DFT results

As measured, Ga2O3 (alpha, corundum, R-3c) has a static permittivity of 12.14 (film, in the basal plane, 300 K, infrared ellipsometry with LST relation). When corundum-type Ga2O3 ((10-10) plane strained biaxially by -2.4%) is calculated with DFT (PBEsol), the εs is 14.2.
We ran mBEEF on LiRb5SOTe (P4mm, #99) and found that its cell volume per atom is 39.9 Å^3/atom.
We ran rVV10 on V2MoS4Se2 (P-3m1, #164) (remark: without LO-TO splitting) and found that its ω_max(Γ) is 379 1/cm.
When SnCaAu2S3Te (Cm, #8) is calculated with WC, the enthalpy of formation is -0.51 eV per atom.
When In3P2Sb (P3m1, #156) (same cell size and shape as In3P2As) is calculated with mTASK, the calculated smallest direct gap is 0.486 eV.
When ordered MgS0.5Te0.5 (R3m, #160) is calculated with HSE06 hybrid DFT, the density is 3.105 g/cc, the avg. NN distance rNN is 2.561 Å, the cell length a is 4.272 Å, the lattice constant c is 42.29 Å and the mean distance d_avg of the 4 nearest atoms from the Mg site is 2.632 Å.
When ordered Cs2S0.5Se0.5 (P4/mmm, #123) is calculated with HSE06 hybrid DFT, the calculated band gap is 2.74 eV.
When CuSi2P3 (Imm2, #44) ((100) plane strained biaxially by -2%) is calculated with mBEEF, the E_strain is 10.08 meV atom⁻¹ and the average in-plane stress (tensile positive) is -4.722 GPa.
When AuLaO2 (R-3m) is calculated with WC, the cell volume per atom is 19.2 Å^3/atom.
We ran vdW-DF-cx on La2Cu intermetallic (I4/mcm, #140) (remark: doubtful: it relaxed to a cell whose proportions differ from the given one's by over 8%) and found that its enthalpy of formation is -0.03 eV per atom.
When CaPdZnGa2 intermetallic (I-4m2, #119) is calculated with PET-OMat-S (machine-learned potential), the incompressibility is 66 GPa.
We ran r2SCAN meta-GGA on the cesium strontium magnesium sulfide Cs2SrMg2S4 (C2/m, #12) and found that its cell volume per atom is 29.9 Å^3/atom.